DFT results

Crystal  Symmetry  Case  Theory  Result
W₂MoTe₆  Cm, No. 8  -  r2SCAN+rVV10  modulus of rigidity (G) 28 GPa; Young's modulus of elasticity 67 GPa
Sc₄C₃  I4̄3d, No. 220  -  the study of doping limits (r2SCAN, against HSE06's band edges)  upper limit of the Fermi level under n-type doping, measured down from the CBM -0.26 eV; p-type Fermi-level pinning energy above the valence-band maximum -0.43 eV
CaMgPd (100) surface  Pnma, No. 62  -  DFT-r2SCAN  surface energy σ 0.9 J m-2
CsKAl6O4N4  C222  -  DFT-r2SCAN  V/N 12 Å³ per atom
PbY₈Ta₃O₂₁  C2, No. 5  -  r2SCANh  calculated band gap in the presence of spin-orbit coupling 1.94 eV; E_compound − E_competing phases 16 meV per atom
Sc₆Hf₄C₈Bi  P2/m, No. 10  -  DFT-r2SCAN  formation energy per atom -0.8 eV per atom
Ti₂FeAl₃  R3̄m, No. 166  -  DFT-r2SCAN  bulk modulus B 126 GPa
ZrTiFeNiSb₂  R3m, No. 160  -  DFT-HSE06  calculated band-gap energy 1.4 eV
Nb₃Ge₂N₂  P6̄m2, No. 187  -  DFT-r2SCAN  modulus of rigidity (G) 69 GPa; Young's modulus of elasticity 186 GPa
TiGaAl2  I4/mmm  interstitial H  DFT-r2SCAN  E_bind (single H interstitial) -0.12 eV; ΔV on adding one H atom 1.3 Å3; net cell magnetic moment change ΔM for one added H atom 0.00 μB
Sr2Si5N8  Pmn21  -  an estimate of Ce³⁺'s light (PBEsol ΔSCF and a learned potential's force constants, scaled to measurement)  est. Ce(III) 5d-to-4f transition energy in emission 2.58 eV
Ti₂V₄C₅  P3₁12, No. 151  -  DFT-r2SCAN  V/N 10 Å³ per atom
cobalt sulfarsenide  P2₁3, No. 198  -  DFT-r2SCAN  net magnetic moment μ 0.0 μB per atom
calcite-type gallium borate  -  -  DFT-HSE06  calculated band-gap energy 6.2 eV
CdZnBe2Te4  Pmn21  -  HSE06 with spin-orbit coupling where it matters, averaged at 300 K, over all directions  average effective mass of holes with the HSE06 hybrid functional 0.40 m_e
MgRh₂S₄  Fd3̄m, No. 227  -  r2SCAN+rVV10  calculated density 4.64 g/cc; E_compound − E_competing phases 57 meV per atom; crystal binding energy relative to isolated atoms 4.57 eV per atom